Calculated properties

formula	space group	theory	result	lab value
NaClO3	P213	SCAN	formation energy per atom -0.75 eV/atom	formation enthalpy = -365.8 kJ/mol (298 K)
ceria (cerium dioxide)	-	revTPSS	formation energy per atom -3.45 eV/atom	formation enthalpy = -1088.7 kJ/mol (cerianite, 298.15 K)
hexagonal Pb3 Sc5	P63/mcm	LDA	V/N 22.8 Å³/atom	volume = 23.90 Å³/atom (diffraction)
triclinic ruthenium tetraphosphide	-	r²SCAN	cohesive energy E_coh 4.50 eV/atom	-
orthorhombic iron oxychloride	Pmmn	PBE+U	cell parameter a 3.353 Å; lattice constant b 3.825 Å; lattice parameter c 8.970 Å	a = 3.302, b = 3.78, c = 7.917 Å (diffraction, on the paper's own axes)
hexagonal cesium manganese bromide	P63/mmc	GGA-PBE	cell parameter a 7.829 Å; lattice parameter c 6.514 Å	a = 7.618 Å (CsNiCl3 type)
PbVO3Cl	Pnma	PBE+U	formation energy per atom -2.01 eV/atom	-
higher manganese silicide Mn15Si26	-	B3LYP	calculated electronic band gap 0.43 eV	band gap = 0.7 eV (single crystal, thermal gap, extrapolated to 0 K, corrected for MnSi precipitates, resistivity vs temperature)